InAl3SbAs3 (P3m1), +3% biaxial strain in the (10-10) plane, other dimensions held by PET-OMat-S (machine-learned potential) -> strain energy Es 19.00 meV per atom, mean in-plane stress (negative in compression) 3.570 GPa
CdSiBi2 (I-42d, No. 122), +1% [100] uniaxial strain by DFT (LDA) (remark: without LO-TO splitting) -> top zone-centre optical mode 304 cm-1
Li2ZnSiS4 (I-42m) by vdW-DF2 -> lowest Γ-point phonon frequency excluding acoustic modes (imaginary reported as negative) 108.3 cm-1
VC (Cmcm, No. 63) by DFT-PBEsol -> lowest Γ-point phonon frequency excluding acoustic modes (imaginary reported as negative) -402.2 cm-1
LaLuCu2O4 (P-3m1) by AM05 -> ΔEf -2.2 eV/atom
TaCr2 (Fd-3m), -1% uniaxial strain along [111] by DFT-HSE06 -> volume 13 Å^3/atom; vs experiment: unstrained TaCr2 (P63/mmc): volume 14.11 Å³/atom (diffraction)
Sr2HfS4 (Pbam) by QSGW -> calculated direct band gap 3.059 eV
Mg2Cd2Hg2TeS5 (C2), +3% uniaxial strain along [010], other dimensions held by DFT-PBEsol -> strain energy Es 4.405 meV per atom, σ (uniaxial, tension positive) 1.821 GPa